Within DFT (PBEsol), Sc3TiRu4 (space group Im-3m) is found to have an isotropic shear modulus μ (Hill approximation) of 76.16 GPa, an isotropic Young's modulus in the Voigt–Reuss–Hill (VRH) scheme of 199.6 GPa, a maximum zone-centre vibrational frequency of the computational cell of 291.8 cm⁻¹, a mixing enthalpy with respect to Pm-3m ScRu and Pm-3m TiRu of 7.364 meV atom⁻¹, a Poisson's ratio (Voigt–Reuss–Hill average) of 0.310 and a longitudinal sound velocity vl (polycrystalline) of 5.914 km/s.
Within DFT (PBEsol), ordered PtTe0.5S0.5 (space group Fmmm) is found to have an isotropic shear modulus μ (Hill approximation) of 17.42 GPa, an isotropic Young's modulus in the Voigt–Reuss–Hill (VRH) scheme of 49.42 GPa, a maximum zone-centre vibrational frequency of the computational cell of 338.9 cm⁻¹, a Poisson's ratio (Voigt–Reuss–Hill average) of 0.419, a longitudinal sound velocity vl (polycrystalline) of 3.459 km/s and a vt (polycrystal) of 1.293 km/s.
ordered Ga0.5Al0.5P (space group P-4m2) was studied in PET-OMat-S (machine-learned potential), where its isotropic shear modulus μ (Hill approximation) equals 48.44 GPa, its isotropic Young's modulus in the Voigt–Reuss–Hill (VRH) scheme equals 120.4 GPa, its elastic stiffness coefficient c11 equals 151.6 GPa, its elastic stiffness coefficient c12 equals 27.33 GPa, its elastic stiffness coefficient c13 equals 55.36 GPa and its elastic stiffness coefficient c33 equals 123.0 GPa.
NaCl-type RbH was studied in PET-OMAD-S (machine-learned potential), where its isotropic shear modulus μ (Hill approximation) equals 9.05 GPa, its isotropic Young's modulus in the Voigt–Reuss–Hill (VRH) scheme equals 22.69 GPa, its elastic stiffness coefficient c11 equals 30.86 GPa, its elastic stiffness coefficient c12 equals 7.51 GPa, its elastic stiffness coefficient c44 equals 7.63 GPa and its Poisson's ratio (Voigt–Reuss–Hill average) equals 0.253.
Within DFT (PBEsol), cubic SrF2 (space group Fm-3m) is found to have an isotropic shear modulus μ (Hill approximation) of 34.68 GPa, an isotropic Young's modulus in the Voigt–Reuss–Hill (VRH) scheme of 89.81 GPa, an elastic stiffness coefficient c11 of 125.8 GPa, an elastic stiffness coefficient c12 of 46.53 GPa and an elastic stiffness coefficient c44 of 31.72 GPa. When SrF2 (Fm-3m) is measured, the shear modulus is 34.5 GPa, the Young's modulus is 88 GPa (298 K), the C11 is 125 GPa (single crystal, 298 K, adiabatic), the C12 is 45 GPa (single crystal) and the C44 is 31.28 GPa (fluorite, single crystal, 300 K, ultrasonic).
Within PET-OMAD-S (machine-learned potential), TlBiTe2 (space group R-3m) is found to have an isotropic shear modulus μ (Hill approximation) of 17.55 GPa, an isotropic Young's modulus in the Voigt–Reuss–Hill (VRH) scheme of 44.42 GPa, an elastic stiffness coefficient c11 of 60.56 GPa, an elastic stiffness coefficient c12 of 18.87 GPa, an elastic stiffness coefficient c13 of 22.90 GPa and an elastic stiffness coefficient c33 of 38.94 GPa.
Within PET-MAD-S 1.6 (machine-learned potential), InBN2 (space group P-4m2) is found to have an isotropic shear modulus μ (Hill approximation) of 100.6 GPa, an isotropic Young's modulus in the Voigt–Reuss–Hill (VRH) scheme of 262.0 GPa, an elastic stiffness coefficient c11 of 386.6 GPa, an elastic stiffness coefficient c12 of 72.42 GPa, an elastic stiffness coefficient c13 of 164.7 GPa and an elastic stiffness coefficient c33 of 445.6 GPa.
BaClI (space group P4/nmm) was studied in PET-OMAD-S (machine-learned potential), where its isotropic shear modulus μ (Hill approximation) equals 11.81 GPa, its isotropic Young's modulus in the Voigt–Reuss–Hill (VRH) scheme equals 30.85 GPa, its elastic stiffness coefficient c11 equals 39.58 GPa, its elastic stiffness coefficient c12 equals 18.48 GPa, its elastic stiffness coefficient c13 equals 18.92 GPa and its elastic stiffness coefficient c33 equals 48.04 GPa.
GeC7 (space group P-43m) was studied in PET-OMAD-S (machine-learned potential), where its isotropic shear modulus μ (Hill approximation) equals 300.4 GPa, its isotropic Young's modulus in the Voigt–Reuss–Hill (VRH) scheme equals 687.8 GPa, its maximum zone-centre vibrational frequency of the computational cell equals 1221 cm⁻¹, its ΔE_mix vs. Fd-3m Ge and Fd-3m C equals 667.6 meV atom⁻¹, its Poisson's ratio (Voigt–Reuss–Hill average) equals 0.145 and its calculated Vickers hardness (empirical relation) equals 45.36 GPa.
frankdicksonite (BaF2) was studied in PET-OMAD-S (machine-learned potential), where its isotropic shear modulus μ (Hill approximation) equals 22.16 GPa, its isotropic Young's modulus in the Voigt–Reuss–Hill (VRH) scheme equals 59.56 GPa, its elastic stiffness coefficient c11 equals 91.61 GPa, its elastic stiffness coefficient c12 equals 49.42 GPa, its elastic stiffness coefficient c44 equals 22.91 GPa and its Poisson's ratio (Voigt–Reuss–Hill average) equals 0.344. In the lab, it shows a shear modulus of 25 GPa (cubic, 293 K, polycrystal average from single-crystal data), a Young's modulus of 65.3 GPa (single crystal, in the (111) plane, from single-crystal elastic compliances), a C11 of 90.1 GPa (fluorite, single crystal), a C12 of 41 GPa (293 K), a C44 of 25 GPa and a Poisson's ratio of 0.309 (fluorite, 298 K, Hill average, pulse superposition).
Within DFT (PBEsol), B3N2As (space group I-4m2) (-1.6% biaxial strain in the (001) plane) is found to have an isotropic shear modulus μ (Hill approximation) of 232.8 GPa, an isotropic Young's modulus in the Voigt–Reuss–Hill (VRH) scheme of 546.7 GPa, an elastic stiffness coefficient c11 of 625.3 GPa, an elastic stiffness coefficient c12 of 64.31 GPa and an elastic stiffness coefficient c13 of 143.9 GPa.
Within DFT (PBEsol), zinc-blende AlP (space group F-43m) is found to have an isotropic shear modulus μ (Hill approximation) of 45.72 GPa, an isotropic Young's modulus in the Voigt–Reuss–Hill (VRH) scheme of 116.7 GPa, an elastic stiffness coefficient c11 of 127.8 GPa, an elastic stiffness coefficient c12 of 66.37 GPa, an elastic stiffness coefficient c44 of 59.67 GPa and a maximum zone-centre vibrational frequency of the computational cell of 433.7 cm⁻¹.
Within SevenNet-0 (machine-learned potential), SrLa3Bi2 (space group Immm) is found to have an isotropic shear modulus μ (Hill approximation) of 8.58 GPa, an isotropic Young's modulus in the Voigt–Reuss–Hill (VRH) scheme of 24.03 GPa, a maximum zone-centre vibrational frequency of the computational cell of 117.2 cm⁻¹, a mixing enthalpy with respect to I4/mmm Sr2Bi and I4/mmm La2Bi of 80.28 meV atom⁻¹, a Poisson's ratio (Voigt–Reuss–Hill average) of 0.400 and a longitudinal sound velocity vl (polycrystalline) of 2.684 km/s.
γ-TiAl was studied in MACE-MPA-0 (machine-learned potential), where its isotropic shear modulus μ (Hill approximation) equals 71.00 GPa, its isotropic Young's modulus in the Voigt–Reuss–Hill (VRH) scheme equals 179.1 GPa, its elastic stiffness coefficient c11 equals 227.0 GPa, its elastic stiffness coefficient c12 equals 46.48 GPa, its elastic stiffness coefficient c13 equals 101.7 GPa and its elastic stiffness coefficient c33 equals 172.1 GPa. Experimentally, TiAl (L1_0 (gamma), P4/mmm) has a Young's modulus of 174.1 GPa (polycrystal, 298 K, single-phase, composition off-stoichiometric, electropolished, tensile test). Experimentally, TiAl (γ, P4/mmm) has a shear modulus of 70.1 GPa.
Within DFT (PBEsol), fluorite CaF2 is found to have an isotropic shear modulus μ (Hill approximation) of 42.11 GPa, an isotropic Young's modulus in the Voigt–Reuss–Hill (VRH) scheme of 108.9 GPa, an elastic stiffness coefficient c11 of 166.5 GPa, an elastic stiffness coefficient c12 of 48.26 GPa, an elastic stiffness coefficient c44 of 33.47 GPa and a Poisson's ratio (Voigt–Reuss–Hill average) of 0.293. As measured, CaF2 (Fm-3m) has a shear modulus of 42.5 GPa (fluorite), a Young's modulus of 108 GPa (cubic, 293 K, polycrystal average from single-crystal data), a C11 of 165.1 GPa (single crystal, 300 K), a C12 of 43.98 GPa (single crystal, 298 K), a C44 of 33.8 GPa (single crystal, 295.5 K) and a Poisson's ratio of 0.29 (cubic, polycrystal, 293 K).
TaVN2 (space group Pmm2) was studied in PET-OMat-S (machine-learned potential), where its isotropic shear modulus μ (Hill approximation) equals 223.4 GPa, its isotropic Young's modulus in the Voigt–Reuss–Hill (VRH) scheme equals 547.3 GPa, its Poisson's ratio (Voigt–Reuss–Hill average) equals 0.225, its longitudinal sound velocity vl (polycrystalline) equals 7.580 km/s, its vt (polycrystal) equals 4.516 km/s and its ΘD (elastic) equals 694.3 K.
Within PET-OMAD-S (machine-learned potential), half-Heusler MgCuBi (space group F-43m) is found to have an isotropic shear modulus μ (Hill approximation) of 30.05 GPa, an isotropic Young's modulus in the Voigt–Reuss–Hill (VRH) scheme of 77.07 GPa, an elastic stiffness coefficient c11 of 93.06 GPa, an elastic stiffness coefficient c12 of 41.91 GPa, an elastic stiffness coefficient c44 of 33.48 GPa and a Poisson's ratio (Voigt–Reuss–Hill average) of 0.282.
Within DFT (PBEsol), PdCdF6 (space group R-3) is found to have an isotropic shear modulus μ (Hill approximation) of 16.65 GPa, an isotropic Young's modulus in the Voigt–Reuss–Hill (VRH) scheme of 42.12 GPa, an elastic stiffness coefficient c11 of 45.48 GPa, an elastic stiffness coefficient c12 of 9.94 GPa and an elastic stiffness coefficient c13 of 28.35 GPa.
Within MACE-MPA-0 (machine-learned potential), Pb2SSe (space group P3m1) is found to have an isotropic shear modulus μ (Hill approximation) of 15.22 GPa, an isotropic Young's modulus in the Voigt–Reuss–Hill (VRH) scheme of 39.09 GPa, an elastic stiffness coefficient c11 of 53.90 GPa, an elastic stiffness coefficient c12 of 26.28 GPa, an elastic stiffness coefficient c13 of 19.05 GPa and an elastic stiffness coefficient c33 of 40.40 GPa.
Within DFT (r2SCAN), ordered Hf0.75Zr0.25N (space group P-6m2) is found to have an isotropic shear modulus μ (Hill approximation) of 170.1 GPa, an isotropic Young's modulus in the Voigt–Reuss–Hill (VRH) scheme of 422.3 GPa, an elastic stiffness coefficient c11 of 542.3 GPa, an elastic stiffness coefficient c12 of 151.2 GPa, an elastic stiffness coefficient c13 of 122.3 GPa and an elastic stiffness coefficient c33 of 574.7 GPa.
Nb2TiC3 (space group P-3m1) was studied in SevenNet-0 (machine-learned potential), where its isotropic shear modulus μ (Hill approximation) equals 131.3 GPa, its isotropic Young's modulus in the Voigt–Reuss–Hill (VRH) scheme equals 341.0 GPa, its elastic stiffness coefficient c11 equals 450.4 GPa, its elastic stiffness coefficient c12 equals 184.8 GPa, its elastic stiffness coefficient c13 equals 214.8 GPa and its elastic stiffness coefficient c33 equals 403.2 GPa.
MgZn3Te4 (space group P-43m) was studied in DFT (PBEsol), where its isotropic shear modulus μ (Hill approximation) equals 19.44 GPa, its isotropic Young's modulus in the Voigt–Reuss–Hill (VRH) scheme equals 51.23 GPa, its maximum zone-centre vibrational frequency of the computational cell equals 267.0 cm⁻¹, its mixing enthalpy with respect to F-43m ZnTe and F-43m MgTe equals 15.56 meV atom⁻¹, its Poisson's ratio (Voigt–Reuss–Hill average) equals 0.318 and its longitudinal sound velocity vl (polycrystalline) equals 3.747 km/s.
Within DFT (PBEsol), AgAlS2 (space group P3m1) (+0.75% uniaxial strain along [0001]) is found to have an isotropic shear modulus μ (Hill approximation) of 36.63 GPa, an isotropic Young's modulus in the Voigt–Reuss–Hill (VRH) scheme of 96.24 GPa, an elastic stiffness coefficient c11 of 135.6 GPa, an elastic stiffness coefficient c12 of 50.84 GPa and an elastic stiffness coefficient c13 of 54.97 GPa.
Within DFT (PBEsol), α-CsCl (space group Pm-3m) (at 4.5 GPa) is found to have an isotropic shear modulus μ (Hill approximation) of 20.65 GPa, an isotropic Young's modulus in the Voigt–Reuss–Hill (VRH) scheme of 52.93 GPa, an elastic stiffness coefficient c11 of 62.26 GPa, an elastic stiffness coefficient c12 of 29.54 GPa and an elastic stiffness coefficient c44 of 24.12 GPa. Experiment gives CsCl (CsCl type, Pm-3m) at ambient pressure a shear modulus of 9.91 GPa (293 K, Hill average from single-crystal constants, ultrasonic pulse) and a C44 of 8.04 GPa (single crystal, 298 K). Experiment gives CsCl (Pm-3m) at ambient pressure a C11 of 36.44 GPa (single crystal, 298 K). Experiment gives CsCl (cubic, Pm-3m) at ambient pressure a Young's modulus of 25 GPa (polycrystal, 293 K) and a C12 of 8.8 GPa (298 K).
ordered InP0.75Sb0.25 (space group P-43m) was studied in PET-OMAD-S (machine-learned potential), where its isotropic shear modulus μ (Hill approximation) equals 27.63 GPa, its isotropic Young's modulus in the Voigt–Reuss–Hill (VRH) scheme equals 71.31 GPa, its elastic stiffness coefficient c11 equals 81.16 GPa, its elastic stiffness coefficient c12 equals 44.45 GPa, its elastic stiffness coefficient c44 equals 36.35 GPa and its Poisson's ratio (Voigt–Reuss–Hill average) equals 0.290.
Within DFT (PBEsol), delafossite AgInO2 (space group R-3m) is found to have an isotropic shear modulus μ (Hill approximation) of 31.60 GPa, an isotropic Young's modulus in the Voigt–Reuss–Hill (VRH) scheme of 87.44 GPa, an elastic stiffness coefficient c11 of 172.7 GPa, an elastic stiffness coefficient c12 of 73.93 GPa and an elastic stiffness coefficient c13 of 90.45 GPa.
Within DFT (PBEsol), rocksalt BaSe (-0.5% biaxial strain in the (001) plane) is found to have an isotropic shear modulus μ (Hill approximation) of 23.13 GPa, an isotropic Young's modulus in the Voigt–Reuss–Hill (VRH) scheme of 58.63 GPa, a ΔE vs. the undeformed cell of 0.688 meV atom⁻¹, an average of the two in-plane principal stresses (tension taken as positive) of -0.535 GPa and a Poisson's ratio (Voigt–Reuss–Hill average) of 0.267.
zinc-blende ZnSe (space group F-43m) was studied in DFT (PBEsol), where its isotropic shear modulus μ (Hill approximation) equals 29.11 GPa, its isotropic Young's modulus in the Voigt–Reuss–Hill (VRH) scheme equals 76.07 GPa, its elastic stiffness coefficient c11 equals 90.04 GPa, its elastic stiffness coefficient c12 equals 53.43 GPa, its elastic stiffness coefficient c44 equals 39.72 GPa and its Poisson's ratio (Voigt–Reuss–Hill average) equals 0.307. Experimentally, it has a shear modulus of 29.1 GPa, a Young's modulus of 67.2 GPa (polycrystal, 298 K, chemical vapour deposited), a C11 of 85.9 GPa (298 K), a C12 of 49.8 GPa (cubic), a C44 of 40.5 GPa (cubic) and a Poisson's ratio of 0.28 (zinc blende).
Within PET-OMat-S (machine-learned potential), TiVCN (space group P3m1) is found to have an isotropic shear modulus μ (Hill approximation) of 164.9 GPa, an isotropic Young's modulus in the Voigt–Reuss–Hill (VRH) scheme of 412.2 GPa, an elastic stiffness coefficient c11 of 508.6 GPa, an elastic stiffness coefficient c12 of 151.2 GPa, an elastic stiffness coefficient c13 of 108.5 GPa and an elastic stiffness coefficient c33 of 737.1 GPa.
zinc-blende CdTe (space group F-43m) was studied in DFT (PBEsol), where its isotropic shear modulus μ (Hill approximation) equals 13.89 GPa, its isotropic Young's modulus in the Voigt–Reuss–Hill (VRH) scheme equals 37.48 GPa, its elastic stiffness coefficient c11 equals 52.60 GPa, its elastic stiffness coefficient c12 equals 35.92 GPa, its elastic stiffness coefficient c44 equals 19.55 GPa and its Poisson's ratio (Voigt–Reuss–Hill average) equals 0.349. Measurements on it find a shear modulus of 14.2 GPa, a Young's modulus of 37 GPa (zincblende), a C11 of 53.3 GPa (cubic, single crystal, 300 K, ultrasonic or resonance frequency), a C12 of 38.4 GPa (zincblende), a C44 of 20.4 GPa (cubic) and a Poisson's ratio of 0.41 (zincblende).
Within DFT (LDA), ScCu (space group Pm-3m) (on the lattice of ScAu) (remark: doubtful) is found to have an isotropic shear modulus μ (Hill approximation) of 33.35 GPa, a Poisson's ratio (Voigt–Reuss–Hill average) of 0.252, a longitudinal sound velocity vl (polycrystalline) of 4.518 km/s, a vt (polycrystal) of 2.602 km/s and a ΘD (elastic) of 326.5 K.
Within PET-OMat-S (machine-learned potential), TiCrC2 (space group R-3m) is found to have an isotropic shear modulus μ (Hill approximation) of 166.3 GPa, an isotropic Young's modulus in the Voigt–Reuss–Hill (VRH) scheme of 402.6 GPa, an elastic stiffness coefficient c11 of 439.7 GPa, an elastic stiffness coefficient c12 of 116.6 GPa, an elastic stiffness coefficient c13 of 133.3 GPa and an elastic stiffness coefficient c33 of 440.5 GPa.